At the DFT-PBEsol level, InTaO4 (Cmmm) (+3% biaxial strain in the (001) plane) shows an E_strain of 20.02 meV atom⁻¹ and an average in-plane stress (tensile positive) of 8.794 GPa. At the r²SCAN+D3(BJ) level, CdI2-type SiS2 (+1% uniaxial strain along [11-20]) shows an avg. transverse strain εT of -0.182 %. At the DFT (r2SCAN) level, TaNO (I41md) (-1.5% biaxial strain in the (001) plane) shows a computed electronic band gap of 2.1 eV. Measurements on unstrained TaNO (P21/c) find a band gap of 2.29 eV. At the DFT (LDA) level, Ca2PI (R-3m) shows a V/N of 27 Å3/atom. As measured, Ca2PI (R-3m) has a volume of 29.75 Å³/atom (diffraction). At the DFT-PBEsol level, MnRh (Pm-3m, No. 221) shows a density of states within about 0.2 eV of the Fermi energy of 0.763 states/eV per atom, a mean Fermi speed of 4.139 10⁵ m/s, a spin polarization around the Fermi energy of 76.71 % and a largest atomic spin magnetic moment of 3.428 μ_B. Experimentally, MnRh (tetragonal CuAu (L1_0) type, P4/mmm) has an ordered moment of 2.3 μB (for Mn, 77 K, neutron diffraction). At the r²SCAN+SOC level, Al8HfSc3 (P3m1, No. 156) shows a formation energy from the elements of -0.5 eV per atom. At the DFT (r2SCAN) level, MgLuCu2 (Fm-3m) shows a formation energy from the elements of -0.2 eV per atom. According to DD-r²SCANH, B4AsP3 (Cm, No. 8) has a computed electronic band gap of 1.8 eV.